Calculated properties

Ag2Si [R-3m] / r²SCAN / density ρ: 7.774 g/cm3 / mean nearest-neighbor separation: 2.544 Å / unit-cell edge length a: 4.466 Å / cell parameter along the c axis: 18.09 Å / Ag-site bond distance averaged over the first neighbor shell: 2.939 Å
AlNbTiW [P4mm] / r²SCAN / density ρ: 8.864 g/cm3 / mean nearest-neighbor separation: 2.756 Å / unit-cell edge length a: 3.276 Å / cell parameter along the c axis: 6.138 Å / mean bond length between the Nb site and its 14 nearest neighbours: 2.970 Å
MAX-phase CGeTi2 / r²SCAN / density ρ: 5.633 g/cm3 / mean nearest-neighbor separation: 2.274 Å / unit-cell edge length a: 3.086 Å / cell parameter along the c axis: 12.89 Å / mean bond length between the Ti site and its 3 nearest neighbours: 2.122 Å; vs expt.: density 5.68 g/cm³ (theoretical density from lattice parameters), a = 3.07, c = 12.93 Å (MAX phase)
Cu2GeZr [Fm-3m] / r²SCAN / density ρ: 8.065 g/cm3 / mean nearest-neighbor separation: 2.690 Å / unit-cell edge length a: 6.211 Å / mean bond length between the Ge site and its 8 nearest neighbours: 2.690 Å
AgSbSe [C2/m] / r²SCAN / density ρ: 6.530 g/cm3 / mean nearest-neighbor separation: 2.622 Å / unit-cell edge length a: 7.848 Å / b lattice parameter: 4.478 Å / cell parameter along the c axis: 8.937 Å / β angle of the conventional unit cell: 91.80 degrees
MnNi7 [Fm-3m], -1.5% biaxial strain in the (001) plane / r²SCAN / density ρ: 9.046 g/cm3 / mean nearest-neighbor separation: 2.446 Å / d_min(Mn–first shell): 2.446 Å / longest Mn–X distance (X = first-shell neighbor): 2.486 Å / (001) out-of-plane strain: 1.678 %
NbAsS [Immm] / r²SCAN / density ρ: 6.283 g/cm3 / mean nearest-neighbor separation: 2.536 Å / unit-cell edge length a: 3.545 Å / b lattice parameter: 4.990 Å / cell parameter along the c axis: 11.95 Å / mean bond length between the As site and its 6 nearest neighbours: 2.623 Å
CNV4 [P-3m1] / r²SCAN / density ρ: 6.011 g/cm3 / mean nearest-neighbor separation: 2.004 Å / unit-cell edge length a: 2.870 Å / cell parameter along the c axis: 8.901 Å / mean bond length between the V site and its 3 nearest neighbours: 2.004 Å
AgCdLiSe3SiTe [P1] / HSE / density ρ: 4.889 g/cm3 / mean nearest-neighbor separation: 2.440 Å / unit-cell edge length a: 5.900 Å / b lattice parameter: 5.908 Å / cell parameter along the c axis: 7.294 Å / avg. distance from Ag to its 4 NNs: 2.693 Å
Ag2BiSbSe4 [P2/m] / HSE / density ρ: 7.334 g/cm3 / mean nearest-neighbor separation: 2.879 Å / unit-cell edge length a: 7.021 Å / b lattice parameter: 4.133 Å / cell parameter along the c axis: 7.145 Å / β angle of the conventional unit cell: 109.6 degrees
Cl4Na2Zn [Cmmm] / r²SCAN / density ρ: 2.540 g/cm3 / mean nearest-neighbor separation: 2.560 Å / unit-cell edge length a: 8.058 Å / b lattice parameter: 11.00 Å / cell parameter along the c axis: 3.734 Å / mean bond length between the Zn site and its 6 nearest neighbours: 2.497 Å
RhSi [P21/c] / r²SCAN / density ρ: 8.244 g/cm3 / mean nearest-neighbor separation: 2.403 Å / unit-cell edge length a: 4.563 Å / b lattice parameter: 4.567 Å / cell parameter along the c axis: 5.585 Å / β angle of the conventional unit cell: 114.9 degrees; vs expt.: a = 4.588, b = 4.568, c = 5.535 Å (on the paper's own axes); RhSi (cubic, P213): density 8.513 g/cm³
AlBCd4Ir4 [C2/m] / r²SCAN / density ρ: 12.59 g/cm3 / mean nearest-neighbor separation: 2.397 Å / unit-cell edge length a: 6.557 Å / b lattice parameter: 8.600 Å / cell parameter along the c axis: 6.554 Å / β angle of the conventional unit cell: 116.3 degrees
BCoLuN [P4/nmm] / r²SCAN / density ρ: 10.10 g/cm3 / mean nearest-neighbor separation: 1.836 Å / unit-cell edge length a: 3.395 Å / cell parameter along the c axis: 7.382 Å / mean bond length between the Lu site and its 5 nearest neighbours: 2.381 Å
Ir2GaAl [P4/mmm] / r²SCAN / density ρ: 14.66 g/cm3 / mean nearest-neighbor separation: 2.602 Å / unit-cell edge length a: 3.009 Å / cell parameter along the c axis: 6.017 Å / mean bond length between the Ir site and its 8 nearest neighbours: 2.606 Å
C3GaGe3N [Pm] / r²SCAN / density ρ: 5.946 g/cm3 / mean nearest-neighbor separation: 1.955 Å / unit-cell edge length a: 5.275 Å / b lattice parameter: 3.213 Å / cell parameter along the c axis: 5.564 Å / β angle of the conventional unit cell: 90.08 degrees
Cr4N [Cmmm] / r²SCAN / density ρ: 7.151 g/cm3 / mean nearest-neighbor separation: 1.922 Å / unit-cell edge length a: 5.532 Å / b lattice parameter: 6.840 Å / cell parameter along the c axis: 2.725 Å / Cr-site bond distance averaged over the first neighbor shell: 1.926 Å
Ag3Zn [I4/mmm] / r²SCAN / density ρ: 9.805 g/cm3 / mean nearest-neighbor separation: 2.845 Å / unit-cell edge length a: 4.023 Å / cell parameter along the c axis: 8.140 Å / mean bond length between the Zn site and its 12 nearest neighbours: 2.856 Å
Al2BaTe4 [I422] / r²SCAN / density ρ: 4.615 g/cm3 / mean nearest-neighbor separation: 2.779 Å / unit-cell edge length a: 8.665 Å / cell parameter along the c axis: 6.726 Å / mean bond length between the Ba site and its 8 nearest neighbours: 3.644 Å
O4VY [P4/nbm] / r²SCAN / density ρ: 4.829 g/cm3 / mean nearest-neighbor separation: 1.837 Å / unit-cell edge length a: 5.442 Å / cell parameter along the c axis: 4.734 Å / min. NN distance for V: 1.730 Å; vs expt.: O4VY (I41/amd): density 4.22 g/cm³ (298 K)
La2YFeRu2Si6 [C2] / r²SCAN / density ρ: 5.968 g/cm3 / mean nearest-neighbor separation: 2.519 Å / unit-cell edge length a: 7.031 Å / b lattice parameter: 11.94 Å / cell parameter along the c axis: 5.726 Å / β angle of the conventional unit cell: 113.3 degrees
O2Sn [I-4] / HSE / density ρ: 3.399 g/cm3 / mean nearest-neighbor separation: 1.930 Å / unit-cell edge length a: 10.08 Å / cell parameter along the c axis: 5.793 Å / mean bond length between the Sn site and its 4 nearest neighbours: 1.931 Å; vs expt.: O2Sn (cassiterite, P42/mnm): density 6.99 g/cm³ (gem-quality mineral)
MoPtS2Te2 [P3m1] / rVV10 / density ρ: 7.025 g/cm3 / mean nearest-neighbor separation: 2.624 Å / unit-cell edge length a: 3.820 Å / cell parameter along the c axis: 11.42 Å / mean bond length between the Mo site and its 6 nearest neighbours: 2.544 Å
Ba2ScSr [P4mm] / GGA-PBEsol / density ρ: 3.760 g/cm3 / mean nearest-neighbor separation: 3.751 Å / unit-cell edge length a: 4.212 Å / cell parameter along the c axis: 10.14 Å / mean bond length between the Sc site and its 14 nearest neighbours: 3.993 Å
Cd2Te3Zn [Cmc21] / r²SCAN / density ρ: 5.654 g/cm3 / mean nearest-neighbor separation: 2.742 Å / unit-cell edge length a: 4.512 Å / b lattice parameter: 23.59 Å / cell parameter along the c axis: 7.426 Å / mean bond length between the Te site and its 4 nearest neighbours: 2.778 Å
BIn3P2Sb2 [Pmm2] / r²SCAN / density ρ: 5.308 g/cm3 / mean nearest-neighbor separation: 2.499 Å / unit-cell edge length a: 4.062 Å / b lattice parameter: 4.152 Å / cell parameter along the c axis: 12.25 Å / mean bond length between the B site and its 4 nearest neighbours: 2.320 Å
Al2NiRh [P4/mmm] / r²SCAN / density ρ: 7.097 g/cm3 / mean nearest-neighbor separation: 2.540 Å / unit-cell edge length a: 4.159 Å / cell parameter along the c axis: 2.915 Å / mean bond length between the Rh site and its 14 nearest neighbours: 2.708 Å
AgMgVSO3 [P1] / GGA-PBEsol / density ρ: 3.693 g/cm3 / mean nearest-neighbor separation: 1.901 Å / unit-cell edge length a: 5.193 Å / b lattice parameter: 5.336 Å / mean bond length between the Mg site and its 3 nearest neighbours: 1.959 Å
AgMgPdPt [Pmmm] / r²SCAN / density ρ: 11.42 g/cm3 / mean nearest-neighbor separation: 2.783 Å / unit-cell edge length a: 3.852 Å / b lattice parameter: 4.016 Å / cell parameter along the c axis: 4.075 Å / mean bond length between the Mg site and its 12 nearest neighbours: 2.816 Å
Si [Ia-3], -1% biaxial strain in the (001) plane / r²SCAN / density ρ: 2.585 g/cm3 / mean nearest-neighbor separation: 2.310 Å / d_min(Si–first shell): 2.310 Å / longest Si–X distance (X = first-shell neighbor): 2.386 Å / (001) out-of-plane strain: 0.397 %; vs expt.: Si (Si-III (gamma), cubic, Ia-3): density 2.559 g/cm³ (metastable, after pressure release)
Ga2MoRh3 [P4/mmm] / r²SCAN / density ρ: 10.89 g/cm3 / mean nearest-neighbor separation: 2.611 Å / unit-cell edge length a: 2.859 Å / cell parameter along the c axis: 10.15 Å / mean bond length between the Mo site and its 12 nearest neighbours: 2.783 Å
IrPd7 [Fm-3m] / r²SCAN / density ρ: 13.18 g/cm3 / mean nearest-neighbor separation: 2.753 Å / unit-cell edge length a: 7.787 Å / mean bond length between the Pd site and its 12 nearest neighbours: 2.753 Å